With SCAN+rVV10, we obtain for LaCoAs in No. 109 (at the lattice parameters of LaRhAs) a total magnetic moment per atom of 0.33 μB per atom.
With DFT-PBEsol, we obtain for RhCu$_2$Zn$_4$ in No. 139 a near-Fermi-level density of states (DOS, window half-width ≈ 0.2 eV) of 0.317 states/eV per atom, a G$_H$ of 60.52 GPa, a Young's modulus E in the Hill approximation of 157.8 GPa, a c$_{11}$ of 223.3 GPa, a c$_{12}$ of 61.25 GPa and a c$_{13}$ of 115.8 GPa.
With DFT-r2SCAN, we obtain for TaHfMoRh in No. 99 (at the lattice parameters of TaNbMoRh) a ρ$_{0λ}$ along c of 38.61 10⁻¹⁶ Ω m².
Calculations on Cu3In2 in C2/m with WC (remark: doubtful: it includes the strain energy of another functional's geometry) yield a heat of formation of 0.08 eV/atom.
Calculations on VB in No. 141 with DFT-PBEsol yield a heat of formation of -0.90 eV/atom. Experiment gives VB (Cmcm) a formation enthalpy of -33.1 kcal/mol, or -0.718 eV/atom (298 K).
Calculations on WAg5 in R32 with AM05 yield a near-Fermi-level density of states (DOS, window half-width ≈ 0.2 eV) of 0.991 states/eV per atom.
Calculations on Y$_3$InN in No. 221 (ε$_{biax}$ = +1.5% in the (001) plane) with PET-OMat-S (machine-learned potential) yield a strain energy of 5.867 meV atom⁻¹ and an average in-plane stress (tensile positive) of 2.703 GPa.
Calculations on ScGaAl$_2$N$_4$ in No. 156 (uniaxially strained by -0.5% along [0001]) with DFT-r2SCAN yield a computed bandgap of 3.35 eV.
With DFT (LDA), we obtain for beta1-Cu$_3$Al in No. 225 (uniaxially strained by +1% along [001]) a lowest q = 0 optical phonon frequency ν$_{opt}$ (minus sign if imaginary) of 164.4 cm-1.
With DFT-PBEsol, we obtain for NaLi$_2$BiBr$_6$ in No. 146 (remark: without LO-TO splitting) an ω$_{max}$(Γ) of 245 cm-1.
Calculations on KF$_2$H in No. 194 with DFT-r2SCAN (remark: without LO-TO splitting) yield an ω$_{max}$(Γ) of 1936 cm-1. Measurements on KF2H (I4/mcm) find a highest zone-centre phonon of 1450 cm⁻¹ (infrared absorption between 90 and 293 K).
Calculations on Li$_2$S in No. 62 ((100)-plane biaxial strain: -1.5%, cell clamped out of plane) with HSE06+BSE yield an index of refraction at 589 nm (excitons included) of 2.392.